We ran LDA on 3R-tungsten disulfide (R3m) (+2.4% axial strain along [1-100] at fixed cross-section) and found that its E(ε) − E(0) is 7.699 meV/atom and its longitudinal stress in uniaxial tension (+) or compression (−) is 5.916 GPa.
We ran HSE06 on CdZrNi2 (P4/mmm) and found that its wavenumber of the lowest-lying optical phonon at the Brillouin zone centre (negative if imaginary) is 91.12 cm-1.
When VRuGe (P-6m2) is calculated with HSE06, the second-order elastic constant C13 is 69.11 GPa, the second-order elastic constant C33 is 452.3 GPa, the second-order elastic constant C44 is 43.44 GPa, the ν (Hill average) is 0.360, the polycrystalline longitudinal elastic wave velocity vl is 6.046 km/s and the speed of sound (shear waves, polycrystal) is 2.829 km/s.
When HfB2 (P6/mmm) is measured, the band gap is 0 eV (a metal, no gap). We ran v2-sregTM on AlB2-type hafnium diboride (P6/mmm) and found that its calculated bandgap energy is 0.0 eV.
We ran r²SCAN+SOC on Ag5AuIn2 (I4/mmm) and found that its volume per atom is 18 Å³ per atom.
We ran PET-OMat-S (machine-learned potential) on Nb2AlC (R-3m) and found that its volume per atom is 15 Å³ per atom.
We ran PBEsol+SOC on Fe2Co3Ni (P4mm) and found that its density of states within about 0.2 eV of the Fermi energy is 1.002 states/eV per atom, its maximum local spin moment is 2.512 Bohr magnetons and its magnitude of the largest atomic orbital magnetic moment is 0.083 Bohr magnetons.
When TaNbCrRu (P4mm) is calculated with r2SCAN, the wavenumber of the lowest-lying optical phonon at the Brillouin zone centre (negative if imaginary) is 115.1 cm-1.
In experiments on Ta2O5 (Pmmm), the volume is 12.73 Å³/atom (diffraction). We ran PBEsol on Ta2O5 (tantalum pentoxide) (Cmmm) and found that its volume per atom is 14 Å³ per atom.
When W2B (ditungsten boride) (I4/mcm) (+3% uniaxial strain parallel to [100]) is calculated with r2SCAN, the density of states within about 0.2 eV of the Fermi energy is 0.545 states/eV per atom, the E(ε) − E(0) is 14.37 meV/atom and the longitudinal stress in uniaxial tension (+) or compression (−) is 12.01 GPa.
When Rb2CdZn2O4 (C2/m) is calculated with HSE06, the length of lattice vector a is 14.03 Å, the lattice parameter b is 3.401 Å, the cell parameter along the c axis is 6.445 Å, the density ρ is 5.398 g/cm³, the ⟨dNN⟩ is 2.217 Å and the conventional unit-cell parameter β is 107.0 °.
When PdSi2 (Fm-3m) is calculated with vdW-DF-C09, the E_form is -0.2 eV atom⁻¹.
Experiment gives Ga2S3 (Cc) a formation enthalpy of -122.8 kcal/mol (298 K). When Ga2S3 (gallium(III) sulfide) (Cm) is calculated with HSE06, the E_form is -0.8 eV atom⁻¹.
When ScAl2N3 (I-4m2) (-2.25% axial strain along [100] at fixed cross-section) is calculated with r2SCAN, the E(ε) − E(0) is 6.963 meV/atom and the longitudinal stress in uniaxial tension (+) or compression (−) is -8.296 GPa.
When K2GeBr4 (C2/m) ((001) biaxial strain, ε = -1%) is calculated with BEEF-vdW, the volume per atom is 34 Å³ per atom.
When LiSr2O6I (R-3) is calculated with PBEsol, the incompressibility is 87 GPa.